First-principles data

revPBE run on alpha-lithium aluminate in R-3m, #166 finished: volume = 8.5 Å³/atom; vs expt.: LiAlO2 (P41212): volume = 10.52 Å³/atom (diffraction)